Computed values

WC run on Al2N in I41/amd finished: average DOS within approximately ±0.2 eV of the Fermi level = 0.384 states/eV per atom
vdW-DF-cx run on L10 NbIr finished: formation energy per atom = -0.56 eV/atom
PBE run on Rb2PdC2 in P-3m1 finished: computed lowest direct band-gap energy E_dir = 1.543 eV; vs experiment: smallest direct gap 2.77 eV (powder, diffuse reflectance)
PBE run on Nb in Im-3m (remark: doubtful) finished: average DOS within approximately ±0.4 eV of the Fermi level = 1.409 states/eV per atom
PET-OMAD-S (machine-learned potential) run on WMo2Ru in Fm-3m finished: Voigt–Reuss–Hill shear modulus = 80.59 GPa, VRH-averaged elastic modulus E = 220.5 GPa, second-order elastic constant C11 = 346.7 GPa, second-order elastic constant C12 = 245.3 GPa, second-order elastic constant C44 = 109.9 GPa, VRH Poisson's ratio = 0.368
PBEsol run on HfCd3 in I4/mmm finished: average DOS within approximately ±0.2 eV of the Fermi level = 0.690 states/eV per atom, mean Fermi velocity ⟨v_F⟩ = 4.514 10⁵ m/s, ħω_p (directional average) = 4.759 eV, intraband plasma energy for polarisation parallel to the basal plane = 4.637 eV, c-axis Drude plasma frequency = 4.993 eV, ⟨ρλ⟩ (orientational average) = 11.91 10⁻¹⁶ Ω m²
PBE run on c-BP finished: Voigt–Reuss–Hill shear modulus = 162.2 GPa, VRH-averaged elastic modulus E = 364.7 GPa, second-order elastic constant C11 = 339.8 GPa, second-order elastic constant C12 = 72.80 GPa, second-order elastic constant C44 = 184.8 GPa; vs experiment: shear modulus 136 GPa, Young's modulus 362 GPa (polycrystal, nanoindentation), C11 315 GPa (293 K), C12 100 GPa (293 K), C44 160 GPa (zincblende, 298 K, Brillouin scattering)
TPSS run on CaCl2-type CaBr2 in Pnnm finished: harmonic average of the effective mass of holes over crystal directions = 2.128 m_e
PBEsol run on TaNbSi in P3m1 finished: ⟨ρλ⟩ (orientational average) = 12.68 10⁻¹⁶ Ω m², resistivity–mean free path product in the basal plane = 11.24 10⁻¹⁶ Ω m², ρλ along the c-axis = 17.03 10⁻¹⁶ Ω m², VRH Poisson's ratio = 0.394, longitudinal sound speed in the polycrystalline material = 4.796 km/s, S-wave velocity of the polycrystalline material = 2.009 km/s
PBE run on wurtzite AlN in P63mc, +2% uniaxial strain along [11-20] finished: average electron effective mass = 0.29 m_e
r2SCAN run on LiCu2P2 in I4/mmm finished: atomic volume = 14.1 Å³ per atom; vs experiment: volume 14.43 Å³/atom (diffraction)
HSE06@PBE run on RbO3Cl in R3m finished: computed E_gap = 6.78 eV
PW91 run on tetragonal PtS finished: atomic volume = 19.2 Å³ per atom; vs experiment: volume 18.36 Å³/atom (diffraction)
PBE run on B2 MgAg in Pm-3m finished: average DOS within approximately ±0.4 eV of the Fermi level = 0.293 states/eV per atom
WC run on fluorite-type AuGa2 finished: average DOS within approximately ±0.2 eV of the Fermi level = 0.309 states/eV per atom, mean Fermi velocity ⟨v_F⟩ = 11.18 10⁵ m/s
PBEsol run on rutile MgF2 finished: second-order elastic constant C33 = 201.3 GPa, second-order elastic constant C44 = 53.16 GPa, VRH Poisson's ratio = 0.281, longitudinal sound speed in the polycrystalline material = 7.345 km/s, S-wave velocity of the polycrystalline material = 4.052 km/s, Debye temperature from elastic constants = 606.4 K; vs experiment: C33 199 GPa (tetragonal, single crystal, 298 K), C44 56.5 GPa (single crystal), Poisson's ratio 0.27, longitudinal speed of sound 7.41 km/s (rutile, polycrystal, 298 K, ultrasonic pulse), transverse speed of sound 4.14 km/s (rutile, polycrystal), Debye temperature 535 K (tetragonal, single crystal)
Vashishta (force field) run on zinc-blende InP, +1% [111] uniaxial strain finished: lowest optical-branch frequency at the BZ center (negative for an imaginary mode) = 315.1 cm⁻¹
PBE run on Al2NP in R3m finished: atomic volume = 15.4 Å³ per atom
PET-OMAD-S (machine-learned potential) run on Ag2CuIn in P-6m2 finished: formation energy per atom = 0.13 eV/atom
LDA run on 3R-CuScO2 finished: Voigt–Reuss–Hill shear modulus = 47.96 GPa, VRH-averaged elastic modulus E = 131.0 GPa, second-order elastic constant C11 = 234.5 GPa, second-order elastic constant C12 = 79.50 GPa, second-order elastic constant C13 = 121.4 GPa
LDA run on body-centered tetragonal In finished: computed E_gap = 0.00 eV; vs experiment: band gap 0 eV (a metal, no gap)
PBEsol run on BeTaSi in P63/mmc finished: ρ = 9.577 g/cm³, average distance from each atom to its closest neighbor = 2.297 Å, a-axis length = 3.655 Å, cell length c = 6.535 Å, average Ta-site bond length (12 nearest neighbors) = 2.669 Å
PBEsol run on AlB2-type VB2 in P6/mmm finished: atomic volume = 7.7 Å³ per atom; vs experiment: volume 7.82 Å³/atom (diffraction)
PET-OMAD-S (machine-learned potential) run on fcc La in Fm-3m finished: Voigt–Reuss–Hill shear modulus = 1.61 GPa, VRH-averaged elastic modulus E = 4.74 GPa, second-order elastic constant C11 = 30.50 GPa, second-order elastic constant C12 = 26.46 GPa, second-order elastic constant C44 = 1.39 GPa, highest zone-center phonon frequency of the computed cell = 57.80 cm⁻¹; vs experiment: C11 34.5 GPa (fcc, single crystal, 298 K, metastable fcc phase), C12 20.4 GPa (fcc, single crystal, 298 K, metastable fcc phase), C44 18 GPa (fcc, single crystal, 298 K, metastable fcc phase); La (4-layer polytype, P63/mmc): shear modulus 14.3 GPa (CRC handbook value); La (hexagonal, P63/mmc): Young's modulus 38.4 GPa (298 K)
GFN1-xTB (tight binding) run on ordered Si0.5Ge0.25Sn0.25 in Pmm2, (001) in-plane biaxial strain of +0.75% finished: atomic volume = 24.8 Å³ per atom
PBEsol run on ordered ZnSe0.5Te0.5 in P-4m2, +3% [001] uniaxial strain finished: average electron effective mass = 0.08 m_e
PBEsol run on AgCuTi in P3m1 finished: bulk resistivity at room temperature = 44.5 uOhm cm
PBEsol run on TiSe2 in I41/amd (remark: doubtful) finished: average DOS within approximately ±0.2 eV of the Fermi level = 0.437 states/eV per atom
PBEsol run on cubic Laves phase HfZn2 finished: atomic volume = 15.8 Å³ per atom; vs experiment: volume 16.34 Å³/atom (diffraction)
r2SCAN run on Ni3Sc2S2 in R-3m finished: atomic volume = 15.0 Å³ per atom
PBEsol run on MoP in P-6m2, +1.5% biaxial strain in the (10-10) plane (remark: without LO-TO splitting) finished: maximum zone-center phonon frequency (no LO-TO splitting) = 398 cm⁻¹; vs experiment: unstrained MoP (P-6m2): highest zone-centre phonon 409 cm⁻¹ (single crystal, Raman at room temperature)
PBE run on ordered Zn0.75Hg0.25S in P-43m finished: mixing energy relative to ZnS and HgS in the F-43m structure = 18.93 meV per atom